## orthorhombic stannous selenide (space group Pnma), isolated sheet, 3 layers
PBE results
ionization potential: 4.3 eV
measured: SnSe (orthorhombic (GeS-type, Pnma)): ionisation energy 4.92 eV ((100) face, XPS secondary cut-off)